Computed values

## stishovite (silicon(IV) oxide)
HSE06@PBE results
calculated smallest direct gap: 7.150 eV
measured: optical gap 8.75 eV (single crystal, 290 K, optical absorption threshold)

## CoAgAl2 [P4/mmm], (110) surface, 6.1 Å film
PBEsol results
density of states within about 0.2 eV of the Fermi level: 0.718 states/eV per atom
largest spin moment on one atom: 0.374 μB

## YSc3AlN5 [Cm], Mn substituting for Sc (site 3 of 3), 1 in 9
r2SCAN results
calculated widest gap near the Fermi level: 0.335 eV
calculated gap between filled and empty levels: 0.228 eV

## TiIrSi2 [P21/m, #11], (001) face, 18.1 Å film
WC results
remark: doubtful: it includes the strain energy of another functional's geometry
surface energy: 2.0 J/m²